Computed values

## C5 Ge2 Si5 (Cm, No. 8)
PET-OMAD-S (machine-learned potential) results
V/N: 13 Å³ per atom

## ordered SnS$_{0.5}$Se$_{0.25}$Te$_{0.25}$ (Cmmm, No. 65)
PET-OMAD-S (machine-learned potential) results
V/N: 26 Å³ per atom

## In2GaAl3N6 (Cm), -1.2% biaxial strain in the (001) plane
MACE-MPA-0 (machine-learned potential) results
V/N: 12 Å³ per atom

## strontium aluminum tantalate (P4/mmm, No. 123)
DFT-PBEsol results
V/N: 12 Å³ per atom

## antiperovskite Ca$_{3}$PbO, +2% uniaxial strain parallel to [110]
MACE-MPA-0 (machine-learned potential) results
V/N: 24 Å³ per atom
experiment: unstrained Ca3PbO (Pm-3m): volume 22.77 Å³/atom (diffraction)

## hcp yttrium (P6$_{3}$/mmc, No. 194)
DFT-PBEsol results
V/N: 31 Å³ per atom
experiment: volume 33.79 Å³/atom (diffraction)

## STO (Amm2, No. 38), -0.8% uniaxial strain parallel to [100]
DFT (r2SCAN) results
V/N: 12 Å³ per atom
experiment: unstrained SrTiO3 (Pm-3m): volume 11.91 Å³/atom (diffraction)

## ordered CuAlS$_{0.5}$Se$_{1.5}$ (C2, No. 5)
DFT (LDA) results
V/N: 20 Å³ per atom

## ruthenium disulfide (P4$_{2}$/mnm, No. 136)
DFT-PBEsol results
V/N: 17 Å³ per atom
experiment: RuS2 (Pa-3): volume 14.72 Å³/atom (diffraction)

## Ag11CuSn4 (Fmm2), +1.5% biaxial strain in the (010) plane
DFT (r2SCAN) results
V/N: 19 Å³ per atom

## ordered Ga$_{0.25}$Al$_{0.75}$P (Cm, No. 8)
PET-OMAD-S (machine-learned potential) results
V/N: 20 Å³ per atom

## wurtzite cadmium sulphide (P6$_{3}$mc, No. 186)
DFT-PBEsol results
V/N: 25 Å³ per atom
experiment: volume 25.12 Å³/atom (diffraction)

## ordered Zn$_{0.25}$Cd$_{0.75}$Te (P-43m, No. 215), -3.6% uniaxial strain parallel to [110]
bond-order (force field) results
V/N: 32 Å³ per atom

## ordered AlSb$_{0.25}$As$_{0.75}$ (P-43m, No. 215), +1.5% uniaxial strain parallel to [001]
GFN1-xTB (tight binding) results
V/N: 23 Å³ per atom

## Ge1 Si11 (C2, No. 5)
DFT-PBE results
V/N: 21 Å³ per atom

## In3 O6 Sc1 (R3, No. 146), biaxial ε$_{∥}$ = -1.5%, (0001) plane
WC results
V/N: 12 Å³ per atom

## Fe1 Mg1 O2 (R-3m, No. 166)
DFT-PBEsol results
V/N: 10 Å³ per atom

## Lu1 O3 Y1 (P3m1, No. 156), biaxial ε$_{∥}$ = -1%, (11-20) plane
DFT-PBE results
V/N: 13 Å³ per atom

## ordered InAs$_{0.5}$Sb$_{0.5}$ (P-4m2, No. 115)
DFT-PBEsol results
V/N: 31 Å³ per atom

## Zn4GeSiO8 (I-4), +3% uniaxial strain along [100]
DFT-PBEsol results
V/N: 12 Å³ per atom

## cubic potassium antimonide, at p = 3 GPa
PET-OMAD-S (machine-learned potential) results
V/N: 31 Å³ per atom
experiment: K3Sb (Fm-3m) at ambient pressure: volume 38.29 Å³/atom (diffraction)

## B1 cadmium oxide
optB88-vdW results
V/N: 14 Å³ per atom
experiment: volume 12.95 Å³/atom (diffraction)

## L12 LaPb$_{3}$, biaxial ε$_{∥}$ = +2%, (001) plane
DFT-PBEsol results
V/N: 29 Å³ per atom
experiment: unstrained LaPb3 (Pm-3m): volume 30.16 Å³/atom (diffraction)

## ZnGeN2 (R3m)
PET-MAD-S 1.6 (machine-learned potential) results
V/N: 12 Å³ per atom
experiment: ZnGeN2 (Pna21): volume 11.40 Å³/atom (diffraction)

## silicon carbide (P3m1, No. 156), at p = 4.5 GPa
GFN1-xTB (tight binding) results
V/N: 11 Å³ per atom
experiment: SiC (51-layer polytype, R3m) at ambient pressure: volume 10.34 Å³/atom (diffraction)

## ordered SrZr$_{0.5}$Ti$_{0.5}$O$_{3}$ (I4/m, No. 87), at p = 4 GPa
DFT-PBE results
V/N: 13 Å³ per atom

## tetragonal hafnia, at p = 5 GPa
DFT-PBE results
V/N: 11 Å³ per atom
experiment: HfO2 (P21/c) at ambient pressure: volume 11.53 Å³/atom (diffraction)

## ordered Sc$_{0.5}$Al$_{0.5}$N (R-3m, No. 166)
DFT-PBEsol results
V/N: 10 Å³ per atom

## In4 N1 P3 (P-43m, No. 215)
GFN1-xTB (tight binding) results
V/N: 24 Å³ per atom

## MnCoPtNi (Pmmm)
DFT-PBEsol results
V/N: 12 Å³ per atom

## ordered LiTa$_{0.5}$Nb$_{0.5}$O$_{3}$ (R-3, No. 148), +3% uniaxial strain parallel to [0001]
DFT-PBE results
V/N: 11 Å³ per atom

## Co1 Mn1 Ni1 Pd1 (Pmm2, No. 25), biaxial ε$_{∥}$ = -2%, (001) plane
DFT-PBE results
V/N: 13 Å³ per atom